First-principles data

Crystal	Symmetry	System	Functional	Remark	Result	expt.
KNa4F5	R-3m	-	DFT (PBEsol)	-	G_VRH 27.30 GPa; Young's modulus (Voigt–Reuss–Hill average) 67.89 GPa; C11 76.63 GPa; C12 25.28 GPa; C13 28.72 GPa	-
Co2FeSi	Fm-3m	-1.2% uniaxial strain along [001]	r2SCAN meta-GGA	-	D(E) averaged from about 0.2 eV below to about 0.2 eV above E_F 0.185 states/eV per atom; average v_F 8.687 10⁵ m/s; spin polarisation near the Fermi level 53.82 %; maximum local spin moment 3.127 μ_B; total energy per atom referenced to zero strain 1.123 meV per atom; longitudinal stress in uniaxial tension (+) or compression (−) -2.910 GPa	unstrained Co2FeSi (L2_1 full Heusler, Fm-3m): ordered moment 2.6 μB (for Fe, 300 K, XMCD at L2)
Ge2S3Te	Pmn21	cell parameters taken from Sn2S3Te	rVV10	without LO-TO splitting	maximum zone-center phonon frequency (no LO-TO splitting) 331 1/cm	-
Sr4BaTe5	I4/mmm	-	DFT (PBEsol)	-	lowest optical phonon frequency at Γ (imaginary shown as negative) 28.01 1/cm; average high-frequency dielectric constant 6.232; average lattice thermal conductivity at 300 K 6.053 W/(m K); 300 K lattice thermal conductivity (LTC) transverse to the c axis 7.046 W/(m K); average κ_L at 300 K (isotopically pure) 6.191 W/(m K); directionally averaged long-wavelength refractive index 2.496	-
B19 TiPd	Pmma	[001], [100] shear strain component = +3.38%	r2SCAN meta-GGA	without LO-TO splitting	maximum zone-center phonon frequency (no LO-TO splitting) 247 1/cm	-
Mo2PtNi	Cmmm	-	HSE06 hybrid DFT	doubtful: it includes the strain energy of another functional's geometry	ΔE_f -0.04 eV per atom	-
CaAuZn2Sn	I4mm	-	r2SCAN+SOC	-	ΔE_f -0.46 eV per atom	-
BaV2PdO8	P-3	-1% (11-20) biaxial strain	DFT (PBEsol)	-	total energy per atom referenced to zero strain 0.853 meV per atom; mean in-plane stress (negative in compression) -0.989 GPa	-
KTe	Pbam	-2.4% biaxial strain in the (001) plane, other dimensions held	r2SCAN meta-GGA	doubtful	average high-frequency dielectric constant 6.678; directionally averaged long-wavelength refractive index 2.584	-
TaFeAuAl	F-43m	-	HSE06 hybrid DFT	not the ground state	computed bandgap 0.00 eV	-
Ca4Zr3PbO12	Im-3m	-	r2SCAN meta-GGA	-	conduction-band effective mass 0.37 m_0	-
CaOF	C2/m	-	HSE06 hybrid DFT	-	computed minimum direct band gap 6.277 eV	-
La3Se2SF3	R32	cell parameters taken from Y3Se2SF3	HSE06 hybrid DFT	-	computed bandgap 1.90 eV	-
CGeSi4	Imm2	-	DFT (PBEsol)	-	mean atomic volume 16.7 Å³ per atom	-
Sc2CoIn	P4/mmm	biaxially strained by -1.5% in the (100) plane, cell otherwise fixed	r2SCAN meta-GGA	-	computed bandgap 0.00 eV	-
Ba5N2S2	C2/m	-	DFT (PBEsol)	-	conduction-band effective mass 0.35 m_0	-